r²SCAN+D3(BJ) run on Cd4SnSe5 [Imm2] finished: E_form = -0.59 eV atom⁻¹
MACE-MPA-0 (machine-learned potential) run on CoPt [Pmma] finished: E_form = -0.08 eV atom⁻¹; vs experiment: CoPt (P4/mmm): formation enthalpy = -25 kJ/mol (thermochemical compilation)
PBEsol+D3(BJ) run on Cd2ZnSeTe2 [Cmc2_1] finished: E_form = -0.25 eV atom⁻¹
HSE06 run on SrNbNO2 [Ima2] finished: E_form = -2.37 eV atom⁻¹
PET-OMat-S (machine-learned potential) run on Ta2P [P-62m] finished: E_form = -0.61 eV atom⁻¹
HSE06 run on Mg2TiGa [P4/mmm] finished: E_form = -0.13 eV atom⁻¹
vdW-DF3-opt2 run on NbPd2Sn [Fm-3m] finished: E_form = -0.30 eV atom⁻¹
HSE06 run on Ti3Ir2PdGaAl2 [Amm2] finished: E_form = -0.96 eV atom⁻¹
PET-MAD-S 1.6 (machine-learned potential) run on GaAl3 [C2/m] finished: E_form = 0.04 eV atom⁻¹
PBEsol run on Mg2Cd3SSe4 [Imm2] finished: E_form = -0.84 eV atom⁻¹
r2SCAN run on CuZr2N [R-3m] finished: E_form = -0.95 eV atom⁻¹
rev-vdW-DF2 run on magnesium dicarbide [P4_2/mnm] finished: E_form = 0.31 eV atom⁻¹; vs experiment: formation enthalpy = 21 kcal/mol, or 0.304 eV/atom (298 K)
LDA run on NaYIn2Br6 [R3] finished: E_form = -1.56 eV atom⁻¹
HSE06 run on Pb3Sn3Se2Te4 [C2/m] finished: E_form = -0.40 eV atom⁻¹
MACE-MPA-0 (machine-learned potential) run on LaHf2Zn3In6 [C2/m] finished: E_form = -0.19 eV atom⁻¹
SevenNet-0 (machine-learned potential) run on Ca2Pd4SiGeP2 [Amm2] finished: E_form = -0.84 eV atom⁻¹
MACE-MPA-0 (machine-learned potential) run on Ba3ZnO [Pm-3m] finished: E_form = -1.05 eV atom⁻¹
rVV10 run on carbon dioxide [Pa-3] finished: E_form = -1.45 eV atom⁻¹
LDA run on Zr2Pd3Si [R-3m] (remark: doubtful: it includes the strain energy of another functional's geometry) finished: E_form = -0.71 eV atom⁻¹
PBEsol run on Ti2AgB2 [Cmmm] finished: E_form = -0.64 eV atom⁻¹
rVV10 run on PtH2Br2 [Cmmm] finished: E_form = -0.04 eV atom⁻¹
optPBE-vdW run on HfVBr6 [P-31m] finished: E_form = -1.52 eV atom⁻¹
PBEsol run on Sc2GaN3 [P3m1] finished: E_form = -1.27 eV atom⁻¹
LDA run on Pt3Zn2Al [Cmmm] (remark: doubtful: it includes the strain energy of another functional's geometry) finished: E_form = -0.70 eV atom⁻¹